DFT results

HSE06+D3 run on scheelite CaWO4 finished: lattice parameter along the a axis = 5.201 Å, lattice constant c = 11.228 Å; vs lab value: a = 5.25, c = 11.39 Å (scheelite)
r²SCAN+D3 run on hexagonal Cr2GaC (space group #194) finished: lattice parameter along the a axis = 2.949 Å, lattice constant c = 12.409 Å; vs lab value: a = 2.88, c = 12.61 Å (MAX phase)
PBE0 run on Cu2MnAl Heusler alloy finished: lattice parameter along the a axis = 6.011 Å; vs lab value: a = 5.9 Å
vdW-DF2 run on CsDyZnTe3 (space group Cmcm) finished: lattice parameter along the a axis = 4.578 Å, b lattice parameter = 17.235 Å, lattice constant c = 12.055 Å; vs lab value: a = 4.384, b = 16.709, c = 11.619 Å (153 K, diffraction, on the paper's own axes)
PBE run on alpha-CeC2 finished: lattice parameter along the a axis = 3.773 Å, lattice constant c = 6.315 Å; vs lab value: a = 3.87, c = 6.48 Å (C11, CaC2 type)
HSEsol run on cubic LaRu4Sb12 (space group #204) finished: lattice parameter along the a axis = 9.202 Å; vs lab value: a = 9.278 Å (filled skutterudite, high-pressure synthesis)
r²SCANh run on tetragonal zircon BiVO4 (space group I41/amd) finished: lattice parameter along the a axis = 7.285 Å, lattice constant c = 6.423 Å; vs lab value: a = 7.3, c = 6.457 Å (powder)
PBE+D3 run on hexagonal close-packed Zn finished: lattice parameter along the a axis = 2.625 Å, lattice constant c = 4.759 Å; vs lab value: a = 2.66, c = 4.96 Å (hcp)
RPBE run on KI (space group Fm-3m) finished: lattice parameter along the a axis = 7.427 Å; vs lab value: a = 7.05 Å (298 K)
SCAN run on Tl2BiP2S7 (space group C2/c) finished: lattice parameter along the a axis = 23.232 Å, b lattice parameter = 6.732 Å, lattice constant c = 18.651 Å, β = 120.27 °
optB88-vdW run on calcite-type VBO3 (space group #167) finished: lattice parameter along the a axis = 4.632 Å, lattice constant c = 14.539 Å; vs lab value: a = 4.573, c = 14.32 Å (diffraction)
HSE06+D3 run on γ-InSe (space group R3m) finished: lattice parameter along the a axis = 3.983 Å, lattice constant c = 24.555 Å; vs lab value: a = 4 Å (rhombohedral, X-ray diffraction)
RPBE run on isoferroplatinum (FePt3) finished: lattice parameter along the a axis = 3.931 Å; vs lab value: a = 3.866 Å (X-ray powder diffraction)
r2SCAN run on rhombohedral Sb2Te3 (space group #166) finished: lattice parameter along the a axis = 4.305 Å, lattice constant c = 31.958 Å; vs lab value: a = 4.264 Å (rhombohedral layered (R-3m), hexagonal cell)
LAK run on MoF5 (space group C2/m) finished: lattice parameter along the a axis = 9.369 Å, b lattice parameter = 14.094 Å, lattice constant c = 4.916 Å, β = 98.96 °; vs lab value: a = 9.65, b = 14.245, c = 5.31 Å (293 K, powder XRD, on the paper's own axes)
PBEsol run on orthorhombic LaNiC2 (space group #38) finished: lattice parameter along the a axis = 3.950 Å, b lattice parameter = 4.526 Å, lattice constant c = 6.033 Å; vs lab value: a = 3.96, b = 4.564, c = 6.203 Å (orthorhombic Amm2, powder XRD, on the paper's own axes)